Simulation summary

r2SCAN run on TbMg2 [P63/mmc], (20-21) surface finished: surface energy σ = 0.96 J/m²
AFQMC on the volume (with the RPA's size correction) run on NaCaYCdF8 [No. 119] finished: AFQMC bulk modulus = 83.8 GPa, V0 (AFQMC) = 13.12 Å³ per atom, relative AFQMC correction to the equilibrium volume = -0.2 %
r2SCAN run on NiAs-type ScTe [P63/mmc] finished: exothermicity of the H2 uptake reaction = 1.93 eV per molecule, first-step H2 uptake by mass = 0.15 %
r2SCANh run on TlLaS2 [No. 166], v_S[0] finished: vacancy formation energy of the most electronegative element = 4.55 eV, change in net magnetic moment per vacancy = 0.00 μB
r2SCAN run on alpha-gallium orthophosphate finished: electronic part of the relative permittivity at the r²SCAN level = 2.60 [lab value: electronic permittivity 2.57 (optical)]
PBEsol+DMFT at 600 K with a fixed double counting run on FeB-type manganese monoboride [No. 62] finished: share of the density of states projected onto magnetic ions at the poorer gap edge in dynamical mean-field theory (0 if there is no gap or a wide band sets it) = 0.00 %, average long-lived magnetic moment of the Mn atoms from DMFT = 1.31 μB
the RPA on formation and cohesion (on r2SCAN's orbitals) run on SrPd5 [No. 191] finished: cohesive energy in the random-phase approximation = 3.58 eV/atom, ACFDT-RPA formation energy = -0.344 eV/atom
RPBE run on VPt8 [I4/mmm], compare: elements finished: V_RPBE = 15.56 Å³ per atom, RPBE enthalpy of formation ΔHf at 0 K = -0.273 eV/atom, largest atomic magnetic moment calculated with the RPBE functional = 0.00 μB
r2SCAN+rVV10 run on Li2SnCl6 [No. 162] finished: bulk modulus = 33 GPa
r2SCAN run on NaScS2 (10-14) surface [No. 166] finished: surface energy σ = 0.48 J/m²
HSE06 run on PbMnF6 [Fm-3m] finished: theoretical energy gap = 3.95 eV
r2SCAN+rVV10 run on V5Te8 [C2/m] finished: theoretical energy gap = 0.00 eV
AFQMC on cohesion (with the RPA's size correction) run on BaSr2Br6 [P-31m] finished: atomisation energy per atom calculated with AFQMC = 3.962 eV/atom, relative correlation contribution to the cohesive energy = 21 %
the relaxation of a second structure type (r2SCAN) run on ZnBeSe2 [No. 122] finished: DFT energy gap shift ΔEg (initial phase → α-NaFeO2-type polymorph) = -3.15 eV, ΔV/V0 (original phase → α-NaFeO2 type) = -15.0 %
G0W0 from r2SCAN, before the exciton run on SrAl4O7 [C2/c] finished: theoretical G0W0 band gap without excitonic effects = 6.96 eV
r2SCAN run on MoMn2B4 [No. 71] finished: highest magnetic moment on any atom = 2.21 μB, magnetisation μ0M = 0.83 T, spin polarization ratio at the Fermi energy (absolute value) = 23 %, energy gain of the FM state over the most stable alternative spin configuration = 13 meV per magnetic atom
r2SCAN run on Ti2NbPd (102) surface [No. 123] finished: surface energy σ = 2.01 J/m²
PBEsol+DMFT at 600 K with a fixed double counting run on Zr2CoCuSn2 [No. 156] finished: share of the density of states projected onto magnetic ions at the poorer gap edge in dynamical mean-field theory (0 if there is no gap or a wide band sets it) = 0.00 %
r2SCAN with spin-orbit coupling in second variation run on Mn4N3 [No. 139] finished: μ_orb of the most magnetic atom (r2SCAN) = -0.005 μB
r2SCAN run on AlTeI (101) surface [No. 14] finished: surface energy σ = 0.10 J/m²
r2SCAN+rVV10 run on AgTe2 [No. 205] finished: mass density = 7.15 g/cm3, energy relative to competing phases = 10 meV per atom, atomization energy per atom = 2.76 eV/atom, electronic density of states at the Fermi level N(EF) = 0.59 per eV per atom
r2SCAN run on LaZrTa3O11 [No. 20] finished: magnetic moment = 0.00 μ_B/atom
r2SCAN run on K2NaAs [No. 194] finished: mass density = 2.27 g/cm3, energy relative to competing phases = -22 meV per atom, atomization energy per atom = 1.93 eV/atom
HSE06 fit to orders run on pyrophanite (manganese(II) titanate), transition: Néel finished: mean-field T_N from exchange constants fitted to magnetic orderings in HSE06 = 132 K, HSE06 Weiss constant from a fit to ordered spin states = -166 K, magnon bandwidth W from a fit to HSE06 energies of magnetic configurations = 13 meV, magnon velocity from HSE06 energy mapping = 4.34 km s⁻¹ [lab value: Curie-Weiss temperature -210 K (I, magnetic susceptibility), highest magnon energy 10.7 meV (at 2 K, by inelastic neutron scattering)]
r2SCAN run on Fe9Co7 (211) surface [No. 221] finished: surface energy σ = 2.94 J/m²
r2SCAN run on HfVSi [No. 129] finished: E_form = -0.78 eV/atom
r2SCAN run on C14 Laves phase TiFe2 finished: mass density = 6.64 g/cm3, energy relative to competing phases = 7 meV per atom, atomization energy per atom = 4.88 eV/atom, electronic density of states at the Fermi level N(EF) = 0.51 per eV per atom
HSE06 run on InSb3Se6 [No. 11] finished: theoretical energy gap = 0.65 eV
r2SCAN run on Ni2PdP [Cmcm] finished: direction-averaged CLTE at room temperature (full QHA with r2SCAN) = 13.5 10⁻⁶/K, fraction of the positive contribution to thermal expansion canceled by modes with negative Grüneisen parameters at room temperature (r2SCAN) = 0.00 %
the RPA on a reaction (on r2SCAN's orbitals) run on AgHg2AlS4 [No. 121] finished: RPA reaction energy for release of solid S = 0.38 eV per S atom
r2SCAN run on MgRuO4 [No. 63] finished: volume per atom = 12.9 Å³ per atom
r2SCAN run on La8Ge5Te (211) surface [No. 82] finished: surface energy σ = 0.89 J/m²